Simulation summary

- monoclinic ordered Ge0.4Si0.6 in C2/m, (0 0 1) facet, 10.6 Å film, hydrogen-capped: HSE06@PBE theoretical E_gap 1.81 eV
- tetragonal indium (In) in I4/mmm, (1 0 0) facet, 3.8 Å film: DFT-r2SCAN theoretical E_gap 0.00 eV; vs experiment: bulk In (I4/mmm): band gap = 0 eV (a metal, no gap)
- NbAsP, (100) slab, about 8 Å thick (on the ordered crystal's own axes), with Si for the outermost As: DFT-r2SCAN theoretical E_gap 0.00 eV
- CuPt-ordered In2PAs in R3m, (11-20) surface, 8.6 Å film: HSEsol theoretical E_gap 1.60 eV